DFT results

crystal	space group	case	theory	remark	result	expt.
CdMnTi2O6	R3	+2.4% shear strain between [11-20] and [0001]	PBE	-	largest spin moment on one atom 3.995 μB; energy relative to the unstrained cell 0.772 meV/atom; shear stress 0.891 GPa	-
V6Mo2FeO18	C2	-	PBE+U	-	largest spin moment on one atom 3.710 μB	-
NbNiGe	Pnma	-	PBE	-	largest spin moment on one atom 0.000 μB	-
RbMnAlF6	Imma	-	r2SCAN	-	largest spin moment on one atom 4.630 μB	-
Ba3LuCrO6	R-3c	-	PBE+U	-	largest spin moment on one atom 2.920 μB	-
corundum V2O3	R-3c	at 15 GPa	PBEsol	doubtful	largest spin moment on one atom 0.967 μB	V2O3 (R-3c) at ambient pressure: ordered moment 1.2 μB (for V)
NbMo2ReS8	P3m1	-3% biaxial strain in the (0001) plane	r2SCAN+rVV10	doubtful	largest spin moment on one atom 0.590 μB	-
NaGdTe2	Fd-3m	-	PBE+U	-	largest spin moment on one atom 6.880 μB	-
SrMnSbF	P4/nmm	+3% uniaxial strain along [001], other dimensions held	PBEsol	-	largest spin moment on one atom 3.557 μB; energy relative to the unstrained cell 3.215 meV/atom; uniaxial stress, positive in tension 1.823 GPa	-
Mn2AsCl	P4mm	+2.4% biaxial strain in the (001) plane, other dimensions held	PBE	-	largest spin moment on one atom 4.172 μB	-
alpha-MnTe	P63/mmc	-	SCAN	-	largest spin moment on one atom 4.218 μB	ordered moment 5 μB (NiAs type, for Mn)
CuCrSnS4	Imma	-	PBEsol	-	largest spin moment on one atom 2.510 μB	-
NaCoTi2O6	P4mm	-	PBE+U	-	largest spin moment on one atom 1.840 μB	-
SrCo2V2O8	R-3	-	PBE+U	-	largest spin moment on one atom 2.690 μB	-
CdCr2S4 thiospinel	-	-1% biaxial strain in the (001) plane	r2SCAN	-	largest spin moment on one atom 2.795 μB; energy relative to the unstrained cell 1.236 meV/atom; mean in-plane stress, positive in tension -1.024 GPa	unstrained CdCr2S4 (normal cubic spinel, Fd-3m): ordered moment 3 μB (single crystal, for Cr, 2 K, SQUID magnetometry)
MnZn2Te3	Cm	+1.6% uniaxial strain along [100], other dimensions held	PBE	-	largest spin moment on one atom 4.176 μB; energy relative to the unstrained cell 1.570 meV/atom; uniaxial stress, positive in tension 1.037 GPa	-
Gd3FeGaS7	P63	-	PBE+U	-	largest spin moment on one atom 6.870 μB	-
CuCrO2	C2/m	+2.4% uniaxial strain along [001]	LDA+U	-	largest spin moment on one atom 2.837 μB	unstrained CuCrO2 (R-3m): ordered moment 2.8 μB (single crystal, for Cr, 5 K, neutron diffraction)
Ni2AsP2O10	P21/m	-	r2SCAN	-	largest spin moment on one atom 1.830 μB	-
LiMn2S4	Fd-3m	-	LDA	-	largest spin moment on one atom 2.434 μB	-
MnBr2	-	2D form	PBEsol	not the ground state	largest spin moment on one atom 4.301 μB	-
Eu2CdSe3	Pnma	-	PBE+U	-	largest spin moment on one atom 6.740 μB	-
Ba3IrMn2O9	R3m	-	PBEsol	-	largest spin moment on one atom 2.238 μB	-
VBrCl	Cm	-	LDA	-	largest spin moment on one atom 2.338 μB	-
TlAgNiF4	I4mm	on the lattice of TlNaNiF4	PBEsol	-	largest spin moment on one atom 1.682 μB	-
Gd3CeO4	Amm2	at 5 GPa	HSEsol	-	largest spin moment on one atom 7.039 μB	-
SrMnV2O8	P21/m	-	PBE+U	-	largest spin moment on one atom 3.010 μB	-
CaMnSSe	Cm	-	PBE	-	largest spin moment on one atom 4.648 μB	-
RhMn3O6	P21/c	-	r2SCAN	-	largest spin moment on one atom 3.990 μB	-
Ca2Cr2O5	Pbam	+2% biaxial strain in the (001) plane, other dimensions held	r2SCAN	not the ground state	largest spin moment on one atom 2.313 μB; mean in-plane stress, positive in tension 5.177 GPa	-
CuOsCa2O6	Fm-3m	-	PBE	doubtful	largest spin moment on one atom 1.182 μB	-
rokühnite (H4FeO2Cl2)	-	+1.5% biaxial strain in the (010) plane	r2SCAN	-	largest spin moment on one atom 3.640 μB	-